Relaxed structures from a DFT study of H on N's site in Si3N4 (P31c)

They can include metastable forms and reference structures, such as a clean host or a free molecule. Learned potentials proposed many of the starting structures, and made any amorphous part.

A periodic cell (HN47Si36, charge +2), relaxed in r2SCAN with forces of up to 0.12 eV/Å left:
84
Lattice="3.8763 -6.7139 5.6197 -7.7525 0 5.6197 -3.8763 -6.7139 -5.6197" pbc="T T T"
H -3.939 -6.587 -3.968
N -2.657 -8.874 -2.577
N -6.336 -6.688 -2.581
N -2.616 -4.61 -2.59
N -1.684 -11.127 -1.276
N -5.03 -9.341 -1.285
N -3.868 -6.719 -1.274
N -8.773 -6.404 -1.278
N -1.014 -6.417 -1.283
N -5.555 -4.397 -1.286
N -1.144 -2.633 -1.28
Si -3.571 -8.422 -1.16
Si -5.492 -6.12 -1.165
Si -2.54 -5.608 -1.167
Si -1.356 -9.975 -0.027
Si -6.167 -9.617 0.003
Si -7.933 -7.266 -0.045
Si -0.207 -7.269 0.004
Si -5.224 -3.275 0.001
Si -2.303 -2.915 -0.034
N -2.631 -8.824 0.211
N -6.306 -6.738 0.209
N -2.661 -4.593 0.21
N -1.176 -10.805 1.526
N -5.564 -9.035 1.53
N -8.749 -7.009 1.522
N -1.017 -7.033 1.53
N -5.025 -4.093 1.528
N -1.657 -2.326 1.521
Si -2.551 -7.836 1.642
Si -5.493 -7.304 1.64
N -3.868 -6.718 1.613
Si -3.561 -5.018 1.638
Si -1.835 -0.657 1.65
Si 0.331 -11.56 1.65
Si -10.056 -8.038 1.654
N -3.876 -11.182 2.489
N -7.735 -4.481 2.487
N -0.001 -4.493 2.487
Si -4.126 -12.85 2.8
Si -2.32 -10.525 2.822
Si -5.231 -10.152 2.812
Si -7.937 -6.152 2.83
Si -0.217 -6.184 2.807
Si 1.571 -3.887 2.806
Si -6.162 -3.825 2.804
Si -1.344 -3.471 2.822
Si -9.067 -3.438 2.798
N -6.502 -11.328 3.038
N -2.658 -8.844 3.028
N -6.317 -6.71 3.025
N 1.436 -6.695 3.036
N -2.635 -4.601 3.024
N -6.534 -2.137 3.04
N -5.025 -9.339 4.341
N -1.028 -6.408 4.335
N -5.553 -4.419 4.329
Si -2.562 -5.597 4.449
Si -6.428 -12.311 4.463
Si -3.553 -8.417 4.454
N -3.869 -6.721 4.455
Si -5.495 -6.153 4.451
Si 2.251 -6.142 4.46
Si -7.43 -1.715 4.459
N -7.747 -8.959 5.302
N 0.011 -8.957 5.307
N -3.863 -2.243 5.3
Si -6.166 -9.585 5.61
Si -0.253 -7.274 5.605
Si -5.184 -3.319 5.594
N -6.533 -11.294 5.846
N -2.62 -8.827 5.839
N -6.318 -6.744 5.84
N 1.408 -6.731 5.841
N -2.669 -4.586 5.837
N -6.487 -2.147 5.841
N -5.563 -9.034 7.154
N -1.022 -7.027 7.154
N -5.022 -4.092 7.155
Si -2.556 -7.845 7.268
Si -5.499 -7.298 7.266
N -3.87 -6.721 7.301
Si -3.549 -5.023 7.268
N -3.869 -6.726 10.198

A periodic cell (HN47Si36, charge -2), relaxed in r2SCAN with forces of up to 0.22 eV/Å left:
84
Lattice="3.8763 -6.7139 5.6197 -7.7525 0 5.6197 -3.8763 -6.7139 -5.6197" pbc="T T T"
Si -5.231 -7.213 -3.954
N -2.619 -8.881 -2.564
N -6.335 -6.741 -2.579
N -2.691 -4.603 -2.625
N -5.033 -9.366 -1.282
N -3.889 -6.717 -1.27
N -1.03 -6.359 -1.268
N -5.601 -4.395 -1.278
N -1.197 -2.644 -1.286
N -1.685 -11.107 -1.248
Si -3.576 -8.419 -1.213
N -8.772 -6.412 -1.231
Si -5.525 -6.139 -1.203
Si -2.585 -5.579 -1.219
Si -1.361 -9.906 -0.012
Si -6.173 -9.624 -0.008
Si -7.959 -7.31 0.038
Si -0.234 -7.212 0.005
Si -5.248 -3.277 -0.003
Si -2.34 -2.898 0.02
N -2.662 -8.769 0.194
N -6.307 -6.756 0.209
N -2.721 -4.6 0.192
H -10.615 -6.383 1.238
N -5.575 -9.046 1.536
N -5.054 -4.092 1.537
Si 0.118 -11.777 1.607
N -1.164 -10.528 1.564
Si -10.481 -7.858 1.615
Si -2.571 -7.829 1.64
Si -5.513 -7.306 1.643
N -8.656 -7.223 1.6
N -1.029 -7.014 1.554
N -3.89 -6.713 1.634
Si -3.579 -5.015 1.636
N -1.816 -2.372 1.553
N -3.882 -11.203 2.517
N -7.782 -4.502 2.481
N 0.001 -4.485 2.512
Si -4.071 -12.913 2.834
Si -2.323 -10.492 2.807
Si -5.236 -10.173 2.82
Si -7.979 -6.218 2.795
Si -0.216 -6.165 2.84
Si -6.214 -3.844 2.809
Si 1.582 -3.832 2.826
Si -9.161 -3.472 2.787
Si -1.38 -3.452 2.785
N -6.502 -11.345 3.035
N -2.726 -8.819 3.04
N -6.31 -6.687 3.037
N 1.435 -6.679 3.048
N -2.631 -4.65 3.029
N -6.575 -2.155 3.029
N -5.064 -9.321 4.342
N -5.565 -4.41 4.334
N -1.014 -6.416 4.376
Si -6.434 -12.306 4.506
Si -3.596 -8.413 4.469
N -3.882 -6.714 4.487
Si -5.506 -6.13 4.458
Si 2.248 -6.128 4.507
Si -2.55 -5.613 4.464
Si -7.468 -1.74 4.471
N -7.772 -8.873 5.247
N -0.034 -8.959 5.289
N -3.861 -2.276 5.269
Si -6.235 -9.572 5.609
Si -5.217 -3.29 5.618
Si -0.185 -7.278 5.662
N -6.635 -11.213 5.795
N -2.659 -8.838 5.848
N -2.659 -4.599 5.848
N -6.51 -2.188 5.81
N 1.442 -6.764 5.856
N -6.332 -6.706 5.855
N -5.594 -9.016 7.145
N -1.037 -7.038 7.176
N -5.027 -4.116 7.155
Si -2.566 -7.85 7.277
Si -5.515 -7.29 7.28
N -3.88 -6.725 7.294
Si -3.557 -5.026 7.276
N -3.874 -6.736 10.16

A periodic cell (HN47Si36, charge -3, atomic moments summing to 0.4 μB), relaxed in r2SCAN with forces of up to 0.20 eV/Å left:
84
Lattice="3.8763 -6.7139 5.6197 -7.7525 0 5.6197 -3.8763 -6.7139 -5.6197" pbc="T T T"
Si -2.803 -7.588 -3.956
Si -3.556 -5.268 -3.997
H -4.54 -5.95 -3.071
N -2.615 -8.843 -2.593
N -6.394 -6.868 -2.569
N -2.622 -4.562 -2.598
N -1.668 -11.113 -1.28
N -5.01 -9.387 -1.291
N -8.768 -6.427 -1.278
N -0.987 -6.391 -1.293
Si -5.479 -6.187 -1.268
N -5.582 -4.433 -1.299
N -1.156 -2.626 -1.279
Si -3.534 -8.446 -1.208
Si -2.552 -5.617 -1.244
N -3.846 -6.762 -1.138
Si -1.306 -9.975 -0.003
Si -6.165 -9.619 -0.024
Si -7.938 -7.277 0.011
Si -0.198 -7.254 -0.025
Si -5.235 -3.312 -0.027
Si -2.334 -2.941 -0.021
N -2.606 -8.827 0.197
N -6.273 -6.757 0.179
N -2.686 -4.634 0.173
N -1.096 -10.701 1.513
N -5.541 -9.049 1.516
N -8.652 -7.107 1.54
N -0.998 -7.032 1.523
N -5.02 -4.101 1.53
N -1.874 -2.444 1.536
Si -2.536 -7.854 1.62
Si -5.487 -7.303 1.615
N -3.854 -6.736 1.648
Si -3.546 -5.035 1.616
Si -1.432 -0.663 1.664
N -3.841 -11.23 2.483
N -7.731 -4.477 2.49
N 0.023 -4.487 2.492
Si -4.068 -12.941 2.808
Si -2.248 -10.549 2.757
Si -5.188 -10.185 2.791
Si -7.945 -6.189 2.769
Si -0.191 -6.171 2.808
Si -6.171 -3.826 2.813
Si 1.594 -3.786 2.808
Si -9.108 -3.454 2.8
Si -1.365 -3.476 2.78
N -6.476 -11.333 3.005
N -2.664 -8.86 3.013
N -6.275 -6.67 3.015
N 1.449 -6.695 3.032
N -2.612 -4.668 3.019
N -6.541 -2.139 3.019
N -5.023 -9.332 4.313
N -1.003 -6.432 4.338
Si -3.556 -8.431 4.432
Si -5.483 -6.118 4.45
N -5.556 -4.381 4.358
Si -6.407 -12.306 4.467
N -3.859 -6.727 4.466
Si 2.27 -6.134 4.497
Si -2.532 -5.624 4.45
Si -7.438 -1.701 4.467
N -0.025 -8.986 5.248
N -7.717 -8.926 5.26
N -3.852 -2.257 5.278
Si -6.167 -9.615 5.609
Si -0.184 -7.302 5.62
Si -5.241 -3.217 5.645
N -6.493 -11.268 5.803
N -2.64 -8.858 5.826
N 1.44 -6.788 5.835
N -6.309 -6.716 5.837
N -2.643 -4.598 5.826
N -6.505 -2.062 5.841
N -5.535 -9.018 7.135
N -1.034 -7.043 7.13
N -5.016 -4.093 7.146
Si -2.556 -7.853 7.248
N -3.863 -6.716 7.249
Si -5.491 -7.293 7.263
Si -3.547 -5.014 7.252
N -3.854 -6.714 10.04
